Calculations on Mo2LiO4 [Imma] with r2SCAN+U yield an average volume per atom of 11.9 A^3/atom.
Calculations on Mg2AsI [R-3m] with r2SCAN yield an average volume per atom of 29.2 A^3/atom.
With PBE, we obtain for LaNi3 [R-3m] an average volume per atom of 15.4 A^3/atom. As measured, it has a volume of 15.56 Å³/atom (diffraction).
Calculations on ZnCl2 [Pa-3] with r2SCAN yield an average volume per atom of 19.1 A^3/atom. In the lab, ZnCl2 (P21/c) shows a volume of 25.33 Å³/atom (diffraction).
With HSE06, we obtain for PdAs2O6 [P-31m] an average volume per atom of 10.5 A^3/atom.
With r2SCAN, we obtain for PtUGe [I41md] an average volume per atom of 21.3 A^3/atom. When PtUGe (Imm2) is measured, the volume is 19.36 Å³/atom (diffraction).
Calculations on PdRb2I5 [P4/mmm] with r2SCAN yield an average volume per atom of 43.7 A^3/atom.
With r2SCAN+rVV10, we obtain for VCl3 [P63/mcm] an average volume per atom of 23.6 A^3/atom. Measurements on VCl3 (R-3) find a volume of 22.62 Å³/atom (diffraction).
Calculations on Fe2Rb3Cs4F11 [I4mm] with r2SCAN+U yield an average volume per atom of 20.7 A^3/atom.
Calculations on NbNa7SiSe8 [P1] with r2SCAN yield an average volume per atom of 26.8 A^3/atom.
Calculations on Ba3La2Cu4O11 [I4mm] with r2SCAN yield an average volume per atom of 14.4 A^3/atom.
Calculations on LuOF [P21/c] with r2SCAN+rVV10 yield an average volume per atom of 13.2 A^3/atom.
Calculations on FeLa2BaO5 [I4/mcm] with PBE yield an average volume per atom of 15.6 A^3/atom.
With r2SCANh, we obtain for Zn2CaN2 [P-3m1] an average volume per atom of 12.2 A^3/atom.
Calculations on Ni4Pr6O13 [Amm2] with r2SCAN+U yield an average volume per atom of 13.2 A^3/atom.
Calculations on Tl3VO4 [Imm2] with r2SCAN+rVV10 yield an average volume per atom of 18.9 A^3/atom.